| compound | symmetry | system | theory | remark | result | lab value |
|---|---|---|---|---|---|---|
| ScMn2Al4 | #139 | - | MACE-MPA-0 (machine-learned potential) | - | volume per atom 15.1 Å³ per atom | - |
| (001) RbBS3 surface | #14 | 5.6 Å slab | r2SCAN+D3(BJ) | - | surface formation energy 0.36 J m-2 | - |
| (010) HgZnS2 surface | #26 | 6.9 Å slab | vdW-DF-C09 | - | E_vac − E_CBM 4.08 eV | - |
| Cu2HgSnS4 | #121 | Cd_Hg defect, 1/4 substitution | DFT-HSE06 | - | calculated largest Eg near the Fermi energy 0.815 eV; calculated energy of the lowest unoccupied state relative to the highest occupied state 0.815 eV | undoped Cu2HgSnS4 (I-42m): band gap = 0.83 eV (powder, UV/Vis/NIR diffuse reflectance) |
| Zr6InC | R-3 | - | DFT-r2SCAN | - | formation energy from the elements -0.37 eV/atom | - |
| (110) Mg5AgSn4 surface | #123 | 4.7 Å slab | DFT-HSE06 | - | vacuum work function 4.07 eV | - |
| SnGe5 | #186 | Bi_Ge defect (site 4 of 5), 1/40 substitution | DFT-r2SCAN | doubtful | total magnetic moment per cell 0.000 μ_B; maximum local spin moment 0.000 μ_B | - |
| Bi2Sb4S4Te5 | - | Sn_Bi defect (next to 2 S and 4 Te) in a sheet, 1/4 substitution | DFT-PBEsol | - | vacuum work function 5.03 eV | - |
| Rh2O3(II)-type In2O3 | - | - | DFT-PBEsol | - | formation energy from the elements -1.65 eV/atom | In2O3 (Ia-3): formation enthalpy = -925.8 kJ/mol, or -1.919 eV/atom (298 K, Kubaschewski thermochemical tables) |
| Mg13Ag2 | #2 | - | DFT-r2SCAN | - | density of states N(E) averaged over approximately EF ± 0.4 eV 0.320 states/eV per atom | - |
| Hf4Si4TeS3 | #107 | - | PET-OMat-S (machine-learned potential) | doubtful: it relaxed to a cell whose proportions differ from the given one's by over 8% | B0 63 GPa | - |
| TaSn2S2Se4 | #156 | - | DFT (LDA) | - | density of states N(E) averaged over approximately EF ± 0.4 eV 0.275 states/eV per atom | - |